{"formula": "cubic Sc", "sg": "Fm-3m", "xc": "PET-OMat-S (machine-learned potential)", "Voigt–Reuss–Hill shear modulus [GPa]": 20.46, "Young's modulus E in the Hill approximation [GPa]": 53.91, "elastic stiffness coefficient c11 [GPa]": 63.31, "elastic stiffness coefficient c12 [GPa]": 42.00, "elastic stiffness coefficient c44 [GPa]": 31.63, "polycrystalline Poisson's ratio ν (Hill average)": 0.317, "lab value": "Sc (P63/mmc): Young's modulus = 74.4 GPa (CRC handbook value), Poisson's ratio = 0.279 (polycrystal, 295 K); Sc (α, hcp, P63/mmc): shear modulus = 29.4 GPa (300 K)"}
{"formula": "rhombohedral C3Ge4Si7", "sg": "R3m", "xc": "PET-OMat-S (machine-learned potential)", "Voigt–Reuss–Hill shear modulus [GPa]": 51.82, "Young's modulus E in the Hill approximation [GPa]": 131.7, "elastic stiffness coefficient c11 [GPa]": 143.6, "elastic stiffness coefficient c12 [GPa]": 46.77, "elastic stiffness coefficient c13 [GPa]": 68.65, "elastic stiffness coefficient c33 [GPa]": 238.9}
{"formula": "monoclinic hafnium niobium nitride (Hf5NbN6)", "sg": "C2/m", "xc": "MACE-MPA-0 (machine-learned potential)", "Voigt–Reuss–Hill shear modulus [GPa]": 118.3, "Young's modulus E in the Hill approximation [GPa]": 310.8, "polycrystalline Poisson's ratio ν (Hill average)": 0.314, "longitudinal sound velocity v_l (polycrystalline) [km/s]": 5.837, "polycrystalline shear wave velocity [km/s]": 3.041, "Debye temperature from elastic constants [K]": 447.9}
{"formula": "hexagonal ordered Mo0.5W0.5Co2", "sg": "P-6m2", "xc": "PET-OMat-S (machine-learned potential)", "Voigt–Reuss–Hill shear modulus [GPa]": 106.8, "Young's modulus E in the Hill approximation [GPa]": 274.3, "elastic stiffness coefficient c11 [GPa]": 373.4, "elastic stiffness coefficient c12 [GPa]": 130.4, "elastic stiffness coefficient c13 [GPa]": 137.3, "elastic stiffness coefficient c33 [GPa]": 351.1}
{"formula": "monoclinic Mo12Pt2AgAl intermetallic", "sg": "P2/m", "xc": "EAM (force field)", "Voigt–Reuss–Hill shear modulus [GPa]": 106.5, "Young's modulus E in the Hill approximation [GPa]": 277.3, "polycrystalline Poisson's ratio ν (Hill average)": 0.302, "longitudinal sound velocity v_l (polycrystalline) [km/s]": 5.927, "polycrystalline shear wave velocity [km/s]": 3.155, "Debye temperature from elastic constants [K]": 414.2}
{"formula": "trigonal ordered CuGa0.5Al0.5O2", "sg": "P-3m1", "xc": "GGA-PBE", "Voigt–Reuss–Hill shear modulus [GPa]": 67.87, "Young's modulus E in the Hill approximation [GPa]": 178.1, "elastic stiffness coefficient c11 [GPa]": 249.4, "elastic stiffness coefficient c12 [GPa]": 76.26, "elastic stiffness coefficient c13 [GPa]": 88.13}
{"formula": "orthorhombic FePdNi2 intermetallic", "sg": "Pmm2", "xc": "EAM (force field)", "Voigt–Reuss–Hill shear modulus [GPa]": 50.59, "Young's modulus E in the Hill approximation [GPa]": 136.3, "polycrystalline Poisson's ratio ν (Hill average)": 0.347, "longitudinal sound velocity v_l (polycrystalline) [km/s]": 4.766, "polycrystalline shear wave velocity [km/s]": 2.309, "Debye temperature from elastic constants [K]": 335.3}
{"formula": "cubic calcium chloride (CaCl2)", "sg": "Fm-3m", "xc": "GGA-PBE", "Voigt–Reuss–Hill shear modulus [GPa]": 12.57, "Young's modulus E in the Hill approximation [GPa]": 34.05, "elastic stiffness coefficient c11 [GPa]": 86.80, "elastic stiffness coefficient c12 [GPa]": 15.11, "elastic stiffness coefficient c44 [GPa]": 5.09}
{"formula": "wurtzite GaN", "sg": "P6_3mc", "xc": "PBEsol+D3(BJ)", "Voigt–Reuss–Hill shear modulus [GPa]": 100.9, "Young's modulus E in the Hill approximation [GPa]": 255.9, "elastic stiffness coefficient c11 [GPa]": 330.4, "elastic stiffness coefficient c12 [GPa]": 125.4, "elastic stiffness coefficient c13 [GPa]": 92.72, "lab value": "shear modulus = 123 GPa (isotropic average of measured elastic constants), Young's modulus = 305 GPa (hexagonal, Voigt average of measured single-crystal stiffnesses), C11 = 373 GPa (wurtzite, 300 K), C12 = 145 GPa (single crystal, 300 K), C13 = 106 GPa (single crystal, 300 K)"}
{"formula": "Hg4SeTe3", "sg": "R-3m", "xc": "PET-OMAD-S (machine-learned potential)", "Voigt–Reuss–Hill shear modulus [GPa]": 18.14, "Young's modulus E in the Hill approximation [GPa]": 49.38, "elastic stiffness coefficient c11 [GPa]": 82.67, "elastic stiffness coefficient c12 [GPa]": 46.42, "elastic stiffness coefficient c13 [GPa]": 50.41, "elastic stiffness coefficient c33 [GPa]": 73.71}
{"formula": "monoclinic nickel zinc germanide (Ni3Zn3Ge2)", "sg": "Pm", "xc": "PET-OMat-S (machine-learned potential)", "Voigt–Reuss–Hill shear modulus [GPa]": 32.10, "Young's modulus E in the Hill approximation [GPa]": 88.44, "polycrystalline Poisson's ratio ν (Hill average)": 0.378, "longitudinal sound velocity v_l (polycrystalline) [km/s]": 4.449, "polycrystalline shear wave velocity [km/s]": 1.974, "Debye temperature from elastic constants [K]": 281.8}
{"formula": "tetragonal ordered Ba2Mo0.5W0.5CrO6", "sg": "I4/mmm", "xc": "MACE-MPA-0 (machine-learned potential)", "remark": "not the ground state", "Voigt–Reuss–Hill shear modulus [GPa]": 73.89, "Young's modulus E in the Hill approximation [GPa]": 187.4, "elastic stiffness coefficient c11 [GPa]": 238.2, "elastic stiffness coefficient c12 [GPa]": 79.68, "elastic stiffness coefficient c13 [GPa]": 89.60, "elastic stiffness coefficient c33 [GPa]": 218.2}